Simulation summary

wurtzite zinc(II) sulfide [P6_3mc, no. 186] ((0001)-plane biaxial strain: +1%) was studied in revPBE+D3(BJ), where its hole mass (harmonic mean over directions) equals 0.440 m_e, its energy relative to the unstrained cell equals 1.773 meV/atom and its mean in-plane stress, positive in tension equals 1.514 GPa. Experiment gives unstrained ZnS (P63mc) a hole mass of 0.49 m_e (in the basal plane, top). Within GW (G₀W₀@PBE), zinc monoxide is found to have a theoretical smallest direct gap of 1.838 eV. Measurements on ZnO (P63mc) find a band gap of 3.3 eV (298 K). Within r2SCAN meta-GGA, cubic ScRh3B [Pm-3m, no. 221] is found to have a phonon-limited resistivity at 300 K of 27.9 μΩ cm. Within DFT (PBE), RbCl [R-3m] is found to have a volume of 32.4 Å³/atom. When RbCl (Fm-3m) is measured, the volume is 35.63 Å³/atom (diffraction). rock-salt CaS [Fm-3m] (+1% uniaxial strain along [001]) was studied in WC, where its theoretical smallest direct gap equals 2.990 eV. When unstrained CaS (NaCl structure, Fm-3m) is measured, the smallest direct gap is 5.34 eV (2 K, at X). Within DFT (PBE), cubic BaPb3Se4 [Pm-3m, no. 221] is found to have a bulk modulus of 43 GPa. trigonal Pb2MgS2Se [P-3m1, no. 164] was studied in rev-vdW-DF2, where its energy of formation equals -0.87 eV/atom. Within DFT (PBEsol), zincblende aluminum monophosphide [F-43m, no. 216] (under 6 GPa) is found to have a bulk modulus of 111 GPa. When AlP (F-43m) at ambient pressure is measured, the bulk modulus is 95 GPa.